{"compound": "(010) monoclinic Ni3PtSi4 surface", "space_group": "P21/m", "system": "3.4 Å film", "method": "HSE", "remark": "doubtful: it includes the strain energy of another functional's geometry", "surface energy σ [J/m²]": 1.56}
{"compound": "monoclinic Ga3PtSr", "space_group": "C2/c", "method": "SG4", "mean density of states in a window of roughly ±0.4 eV centred on EF [states/eV per atom]": 0.351}
{"compound": "Ta3WMn2", "space_group": "P4/mmm", "system": "(101) surface, 11.7 Å film", "method": "HSE", "remark": "doubtful: it includes the strain energy of another functional's geometry", "surface energy σ [J/m²]": 2.36}
{"compound": "tetragonal CN2NbTi2", "space_group": "I4mm", "method": "PET-OMat-S (machine-learned potential)", "minimum optical phonon frequency ω_min at the Γ point (imaginary modes negative) [1/cm]": 172.4}
{"compound": "(110) monoclinic CdPb2SeTe2 surface", "space_group": "C2/m", "system": "8.3 Å film", "method": "WC", "conduction band minimum below the vacuum level [eV]": 3.53}
{"compound": "tetragonal Ge2LaRh4", "space_group": "P42/mnm", "method": "r²SCAN", "mean density of states in a window of roughly ±0.4 eV centred on EF [states/eV per atom]": 0.650}
{"compound": "orthorhombic CGe3Si6", "space_group": "Imm2", "system": "neutral Ge vacancy (site 3 of 3), 50-atom cell", "method": "MVS", "remark": "doubtful: the average over energy may be far from the value at the Fermi level itself, and can even change the other way", "mean density of states in a window of roughly ±0.4 eV centred on EF [states/eV per atom]": 0.032}
{"compound": "hexagonal BaZn", "space_group": "P63/mmc", "method": "r2SCAN+SOC", "remark": "doubtful: it includes the strain energy of another functional's geometry", "E_form [eV/atom]": -0.20}
{"compound": "rhombohedral AlB2BaGaO7", "space_group": "R3", "method": "MACE-MPA-0+D3(BJ) (machine-learned potential)", "highest Γ-point phonon frequency of the simulation cell [1/cm]": 1250, "energy of mixing ΔE_mix (reference states: BaGa2B2O7 and BaAl2B2O7, both in space group R32) [meV/atom]": -2.650}
{"compound": "(11-20) hexagonal CuGaZr surface", "space_group": "P-6m2", "system": "6.2 Å film", "method": "HISS", "work function [eV]": 4.27}
{"compound": "(001) rocksalt PbPo surface", "system": "16.4 Å film", "method": "HSE12s", "calculated direct band gap [eV]": 0.706}
{"compound": "rhombohedral BiKSe2", "space_group": "R3m", "system": "neutral Se vacancy (site 2 of 2), 28-atom cell", "lab value": "BiKSe2 (R-3m): optical gap 1.09 eV (at room temperature, by diffuse reflectance, on a powder)", "method": "r2SCAN0", "calculated largest spacing between adjacent energy levels near the Fermi level [eV]": 2.114, "calculated HOMO-LUMO gap [eV]": 2.114}